DFT results

compound & symmetry & case & method & remark & result & measured \\
\hline
Pb$_3$GeTe$_4$(100) surface & #221 & - & HSE06, as a correction to r2SCAN+rVV10 & from the mean of two faces 0.6 eV apart; the crystal distorts in a learned potential & HSE06 ionisation potential (IP) 4.45 eV; EA (HSE06) 3.86 eV & - \\
Sr5V3O13 & P63/m & (10-11) surface & HSE06, as a correction to r2SCAN+rVV10 & a learned potential puts a cut that couldn't be used 0.10 J/m² lower & HSE06 ionisation potential (IP) 7.00 eV; EA (HSE06, most stable surface) 3.53 eV & - \\
erbium cadmium sulfide (Er$_2$CdS$_4$) & #227 & (100) facet & HSE06, as a correction to r2SCAN+rVV10 & 4f levels left out & HSE06 ionisation potential (IP) 6.31 eV; EA (HSE06, most stable surface) 4.22 eV & - \\
rubidium aluminium molybdate(0001) surface & #164 & against: CdTe & HSE06, as a correction to r2SCAN+rVV10 & - & HSE06 ionisation potential (IP) 7.18 eV; EA (HSE06) 1.77 eV & - \\
monoclinic gadolinium molybdate(010) surface & - & - & HSE06, as a correction to r2SCAN+U+rVV10 & about 0.6 eV more on a face of like energy & HSE06 ionisation potential (IP) 8.71 eV; EA (HSE06) 4.05 eV & - \\
sodium zirconium telluride (Na$_2$ZrTe$_3$) & #12 & (10$\bar{1}$) facet & HSE06, as a correction to r2SCAN+rVV10 & - & HSE06 ionisation potential (IP) 5.04 eV; EA (HSE06, most stable surface) 3.76 eV & - \\
scandium indium sulfide (ScInS$_3$) & #141 & (001) facet, atoms: as cut & HSE06, as a correction to r2SCAN+rVV10 & - & HSE06 ionisation potential (IP) 6.02 eV; EA (HSE06) 3.53 eV & - \\
ordered Mg$_{0.25}$Hg$_{0.75}$S(100) surface & #215 & - & HSE06, as a correction to r2SCAN+rVV10 & - & HSE06 ionisation potential (IP) 6.25 eV; EA (HSE06) 4.88 eV & - \\
zinc-blende Ge$_{0.5}$Si$_{0.5}$(110) surface & #216 & - & HSE06, as a correction to r2SCAN+rVV10 & - & HSE06 ionisation potential (IP) 5.13 eV; EA (HSE06, most stable surface) 4.04 eV & - \\
CsHoCdTe3 & Cmcm & (010) surface & HSE06, as a correction to r2SCAN+rVV10 & 4f levels left out & HSE06 ionisation potential (IP) 3.02 eV; EA (HSE06) 0.82 eV & - \\
Bi(N3)3 & P-1 & (100) surface & HSE06, as a correction to r2SCAN+rVV10 & - & HSE06 ionisation potential (IP) 7.07 eV; EA (HSE06) 3.77 eV & - \\
calcium monoaluminate(10$\bar{1}$) surface & #4 & against: SiC & HSE06, as a correction to r2SCAN & - & HSE06 ionisation potential (IP) 8.52 eV; EA (HSE06) 2.51 eV & - \\
Ga2GeSe & I-42d & (110) surface & HSE06, as a correction to r2SCAN+rVV10 & - & HSE06 ionisation potential (IP) 5.21 eV; EA (HSE06, most stable surface) 3.83 eV & - \\
CdGa4Sb4Se & Imm2 & (010) surface & HSE06, as a correction to r2SCAN+rVV10 & - & HSE06 ionisation potential (IP) 4.77 eV; EA (HSE06, most stable surface) 3.77 eV & - \\
TbCrTeO$_6$(10$\bar{1}$2) surface & #163 & - & HSE06, as a correction to r2SCAN+rVV10 & about 0.9 eV less on a face of like energy; 4f levels left out & HSE06 ionisation potential (IP) 7.60 eV; EA (HSE06, most stable surface) 3.14 eV & - \\
CdSnSbP(110) surface & #9 & - & HSE06, as a correction to r2SCAN+rVV10 & - & HSE06 ionisation potential (IP) 4.55 eV; EA (HSE06, most stable surface) 3.76 eV & - \\
BaIn2Te2S2 & Cccm & (011) surface & HSE06, as a correction to r2SCAN+rVV10 & - & HSE06 ionisation potential (IP) 6.22 eV; EA (HSE06, most stable surface) 3.73 eV & - \\
indium chromium oxide (In$_3$CrO$_6$) & #206 & (111) facet & HSE06, as a correction to r2SCAN+U+rVV10 & - & HSE06 ionisation potential (IP) 7.21 eV; EA (HSE06) 3.92 eV & - \\
β-gallium monosulfide(0001) surface & - & - & HSE06, as a correction to r2SCAN+rVV10 & - & HSE06 ionisation potential (IP) 5.97 eV; EA (HSE06) 3.79 eV & GaS (P63/mmc): ionisation energy 6.5 eV (ultraviolet photoemission in ultrahigh vacuum) \\
Sr$_2$Bi$_2$O$_2$Te$_3$(20$\bar{1}$) surface & #12 & - & HSE06, as a correction to r2SCAN+rVV10 & - & HSE06 ionisation potential (IP) 4.70 eV; EA (HSE06, most stable surface) 3.63 eV & - \\
Rb2CrF8 & Pnma & (112) surface & HSE06, as a correction to r2SCAN+rVV10 & a learned potential puts a cut that couldn't be used 0.05 J/m² lower & HSE06 ionisation potential (IP) 9.40 eV; EA (HSE06, most stable surface) 7.23 eV & - \\
strontium zincate(001) surface & #62 & - & HSE06, as a correction to r2SCAN+rVV10 & - & HSE06 ionisation potential (IP) 6.43 eV; EA (HSE06) 2.53 eV & - \\
indium molybdenum oxide (In$_2$MoO$_6$) & #136 & (110) facet & HSE06, as a correction to r2SCAN+rVV10 & - & HSE06 ionisation potential (IP) 8.26 eV; EA (HSE06, most stable surface) 5.93 eV & - \\
wurtzite-derived Mg$_2$SbN$_3$(100) surface & - & - & HSE06, as a correction to r2SCAN+rVV10 & - & HSE06 ionisation potential (IP) 5.47 eV; EA (HSE06, most stable surface) 2.57 eV & - \\